DFT results

BaCu2O2 (I41/amd) was studied in DFT (r2SCAN) (remark: doubtful: two programs disagree under PBEsol), where its lattice constant c equals 10.06 angstrom. Measurements on it find a = 5.722, c = 10.064 Å (diffraction).
Within DFT (r2SCAN), the point defect Br(Te) in tetragonal LiNaRb₂Te₂ (P4̄m2, No. 115) (1 in 8) is found to have a lattice constant c of 8.335 angstrom, a mean dopant–neighbour distance over the 4 closest atoms of 3.317 angstrom and a lattice volume change on a per-atom basis of 2.252 %.
Within rev-vdW-DF2, monoclinic NiSe₆F₂ (C2/m, No. 12) (remark: doubtful) is found to have a lattice constant c of 4.163 angstrom.
The point defect Hg(Li) in rhombohedral lithium hexafluoroantimonate (R3̄, No. 148) (1 in 4) was studied in DFT (r2SCAN), where its lattice constant c equals 14.44 angstrom, its mean dopant–neighbour distance over the 6 closest atoms equals 2.503 angstrom and its lattice volume change on a per-atom basis equals 11.50 %.
The point defect Se(O) (site 2 of 3) in rhombohedral Te₄O₉ (R3̄, No. 148) (1 in 18) was studied in r²SCAN+D3(BJ), where its lattice constant c equals 15.31 angstrom and its lattice volume change on a per-atom basis equals 8.162 %.
The point defect Hf(Sn) in tetragonal TiSn₂O₄ (P4₂/mbc, No. 135) (1 in 8) was studied in DFT (r2SCAN), where its lattice constant c equals 5.948 angstrom, its mean dopant–neighbour distance over the 3 closest atoms equals 1.955 angstrom and its lattice volume change on a per-atom basis equals -1.615 %.
Within DFT (r2SCAN), orthorhombic nickel monosilicide (Pmmn, No. 59) is found to have a lattice constant c of 4.671 angstrom. As measured, it has c = 4.698 Å (powder XRD, on the paper's own axes).
Within DFT (r2SCAN), the point defect P(Si) (site 1 of 2) in keatite (silica) (P4₃2₁2, No. 96) (1 in 12) (remark: doubtful) is found to have a lattice constant c of 8.779 angstrom and a lattice volume change on a per-atom basis of -1.730 %.
trigonal GaGeS₃ (P3̄1m, No. 162) was studied in HSE06+D3 (remark: doubtful: two programs disagree under rev-vdW-DF2), where its lattice constant c equals 6.611 angstrom.
Ni substituting for Ru in Ca2La2Ru (P2/m) (1 in 6) was studied in DFT (r2SCAN), where its lattice constant c equals 5.972 angstrom.
The point defect Sb(Se) (site 2 of 6) in trigonal Zr₃HfSe₆Te₂ (P3m1, No. 156) (1 in 24) was studied in r²SCAN+D3(BJ) (remark: doubtful), where its lattice constant c equals 25.36 angstrom.
orthorhombic SnAl₂PbO₆ (Amm2, No. 38) was studied in DFT-PBEsol (remark: doubtful), where its lattice constant c equals 8.866 angstrom.
Within hybrid DFT (HSE06), the point defect Ga(In) in roquesite (copper indium sulfide) (25% Ga) (remark: doubtful) is found to have a lattice constant c of 11.03 angstrom.
The point defect S(C) in 3R graphite (carbon) (1 in 64) was studied in r²SCAN+rVV10 (remark: doubtful: the k-mesh, or the interpolation on it, may be too coarse), where its lattice constant c equals 10.27 angstrom and its lattice volume change on a per-atom basis equals 3.607 %.
trigonal ordered K₁.₅Na₀.₅O (P3̄m1, No. 164) was studied in DFT-PBEsol (remark: doubtful), where its lattice constant c equals 6.049 angstrom.
The point defect Sb(Te) in tetragonal PuNTe (P4/nmm, No. 129) (25% Sb) was studied in rVV10 (remark: doubtful), where its lattice constant c equals 7.692 angstrom.
The point defect Cd(Mg) in tetragonal Ir₂Sc₃Mg (P4/mmm, No. 123) (1 in 4) was studied in DFT (r2SCAN) (remark: doubtful), where its lattice constant c equals 11.61 angstrom.
Within DFT (r2SCAN), W substituting for As in TaAs (I41md) (25% W) is found to have a lattice constant c of 10.69 angstrom, a mean dopant–neighbour distance over the 6 closest atoms of 2.645 angstrom and a lattice volume change on a per-atom basis of 0.632 %.
Within hybrid DFT (HSE06), the point defect Br(O) in rhombohedral BiYO₃ (R3c, No. 161) (8.33% Br) is found to have a lattice constant c of 15.96 angstrom, a mean dopant–neighbour distance over the 4 closest atoms of 3.012 angstrom and a lattice volume change on a per-atom basis of 11.47 %.
Within r²SCAN+D3(BJ), trigonal H₂P₂ZrO₆ (P3̄, No. 147) (remark: doubtful) is found to have a lattice constant c of 5.357 angstrom and a mean spacing of neighbouring layers of 5.357 angstrom. Experiment gives it a = 5.418, c = 5.579 Å (α, powder diffraction).
The point defect Ta(Ag) (5-fold site) in tetragonal Ag₆SiSO₈ (I4₁/amd, No. 141) (1 in 12) was studied in DFT (r2SCAN), where its lattice constant c equals 18.88 angstrom, its mean dopant–neighbour distance over the 2 closest atoms equals 1.915 angstrom and its lattice volume change on a per-atom basis equals 1.384 %.
Within DFT (r2SCAN), the point defect Cd(Cu) in tetragonal Cu₂SrO₂ (I4₁/amd, No. 141) (12.5% Cd) is found to have a lattice constant c of 9.708 angstrom and a lattice volume change on a per-atom basis of 4.447 %.
Within r²SCAN+rVV10, the point defect Se(Hg) in cinnabar (mercury sulfide) (P3₂21, No. 154) (1 in 12) is found to have a lattice constant c of 9.760 angstrom, a mean dopant–neighbour distance over the 2 closest atoms of 2.196 angstrom and a lattice volume change on a per-atom basis of 4.736 %.
La substituting for Ti (7-fold site) in Ti5Se4 (I4/m) (6.67% La) was studied in DFT (r2SCAN), where its lattice constant c equals 3.575 angstrom, its mean dopant–neighbour distance over the 7 closest atoms equals 2.922 angstrom and its lattice volume change on a per-atom basis equals 7.774 %.
Within DFT (r2SCAN), the point defect Bi(Hg) in cinnabar-type mercury selenide (P3₂21, No. 154) (1 in 12) is found to have a lattice constant c of 10.19 angstrom, a mean dopant–neighbour distance over the 2 closest atoms of 2.924 angstrom and a lattice volume change on a per-atom basis of -1.925 %.
The point defect Ti(Ca) in tetragonal CoCa₂C (I4̄2d, No. 122) (1 in 12) was studied in DFT (r2SCAN), where its lattice constant c equals 3.569 angstrom, its mean dopant–neighbour distance over the 4 closest atoms equals 2.360 angstrom and its lattice volume change on a per-atom basis equals -4.689 %.
Within DFT (r2SCAN), the point defect Te(Ta) in ferroelectric lithium tantalate (R3c, No. 161) (25% Te) (remark: doubtful) is found to have a lattice constant c of 13.90 angstrom.
Within r²SCAN+D3(BJ), the point defect S(Te) in hexagonal gallium telluride (P6₃/mmc, No. 194) (1 in 16) (remark: doubtful) is found to have a lattice constant c of 16.96 angstrom.
trigonal AgKSiF₆ (P312, No. 149) was studied in DFT (r2SCAN) (remark: doubtful), where its lattice constant c equals 5.007 angstrom.
The point defect N(B) in AlB2-type molybdenum diboride (12.5% N) was studied in DFT (r2SCAN), where its lattice constant c equals 3.147 angstrom, its mean dopant–neighbour distance over the 3 closest atoms equals 1.680 angstrom and its lattice volume change on a per-atom basis equals 6.579 %.
Within DFT (r2SCAN), the point defect Sb(W) (site 2 of 4) in rhombohedral WSiC₂ (R3m, No. 160) (25% Sb) (remark: doubtful) is found to have a lattice constant c of 66.23 angstrom.
The point defect Pb(Ga) (12-fold site) in hexagonal Ga₅PdSc₃ (P6̄2m, No. 189) (20% Pb) was studied in DFT (r2SCAN), where its lattice constant c equals 4.140 angstrom, its mean dopant–neighbour distance over the 12 closest atoms equals 3.054 angstrom and its lattice volume change on a per-atom basis equals 8.191 %.